Calculated properties

crystal; space group; case; method; remark; net magnetic moment μ [μ_B/atom]; lab value
sodium barium ruthenium oxide (NaBa2RuO6); -; slab model of the (110) surface, thickness ≈ 12 Å, C substituted for the outermost O; DFT-r2SCAN; -; 0.20; -
U2O2Te; I4/mmm; -; HISS; -; 1.20; -
calcium iridium oxide (CaIrO3); -; slab model of the (001) surface, thickness ≈ 10 Å, S substituted for the outermost O; HISS; -; 0.10; -
manganese copper tin sulfide (MnCuSn2S6); Pm; -; rev-vdW-DF2; -; 0.43; -
L12 TiCo3; Pm-3m; -; EV93; doubtful; 0.70; -
(100)-oriented CrMnSb2O8 surface; Cmmm; 9.6 Å thick layer; DFT-PBEsol; "not the ground state; doubtful: this method may have relaxed the cell to another structure than the given one"; 0.36; -
β-Co; -; -; DFT-PBEsol; -; 1.61; net moment 1.75 μB/atom (extrapolated to 0 K, by extrapolation from cubic alloys)
strontium vanadium oxide (SrVO3); P2_1/m; (010)-oriented surface, 7.9 Å thick layer; DFT-HSE06; -; 0.20; -
Pt2Ni5 intermetallic; C2/m; (100)-oriented surface, 7.9 Å thick layer; DFT-r2SCAN; -; 0.75; -
copper platinum fluoride (CuPtF6); R-3; (10-10)-oriented surface, 5.8 Å thick layer; DFT-PBEsol; -; 0.12; -
rubidium lithium ruthenium fluoride (RbLiRuF6); P312; -; DFT-HSE06; -; 0.22; -
lead iron hafnium oxide (PbFe2HfO6); Pmn2_1; (010)-oriented surface, 11.1 Å thick layer; r²SCAN+rVV10; not the ground state; 1.00; -
AgMnO2; C2/m; -; DFT-HSE06; not the ground state; 1.00; -
Hf2PtAu intermetallic; -; slab model of the (001) surface, film thickness ~13 Å, plane indexed on the ordered lattice, Ti replacing the outermost Hf atoms; DFT-PBEsol; -; 0.12; -
Mo4CoGaSe7S; R3m; -; DFT-PBEsol; -; 0.14; -
PdNi4; -; (110) film, about 8 Å thick ({210} on the underlying cubic axes), with Fe for the outermost Ni; HSEsol; -; 1.29; -
lanthanum cobalt antimonide (LaCoSb2); P4/nmm; -; HISS; -; 0.50; -
Mn4FeNi5 intermetallic; C2/m; (110)-oriented surface, 7.7 Å thick layer; DFT-r2SCAN; -; 2.27; -
Mn2CoAl2B2; Cmmm; -; DFT-r2SCAN; -; 0.16; -
Cs2PuO2Cl4; C2/m; (001) surface, 5.9 Å film; DFT-r2SCAN; -; 0.22; -
iron oxide (Fe2O3); R-3c; (10-11)-oriented surface, 5.8 Å thick layer; DFT-PBEsol; -; 0.80; -
iron nitride (FeN4); P-1; (110)-oriented surface, 3.6 Å thick layer; DFT-r2SCAN; -; 0.40; -
yttrium iron germanide (YFeGe); I4/mmm; (100)-oriented surface, 4.0 Å thick layer; DFT-r2SCAN; -; 0.77; -
zirconium vanadium nitride (Zr3VN4); Pm-3m; -; DFT-r2SCAN; not the ground state; 0.33; -